tetragonal Ba₃Sc₂Cu₂O₅S₂ in I4/mmm, -2.25% uniaxial strain along [001] | GW (G0W0 from HSE06) | calculated smallest direct gap: 3.270 eV; vs expt.: unstrained Ba3Sc2Cu2O5S2 (I4/mmm): band gap 3.27 eV (powder, diffuse reflectance)
monoclinic CuAgGa₂Br₈ in C2 | r²SCAN | calculated band gap: 2.14 eV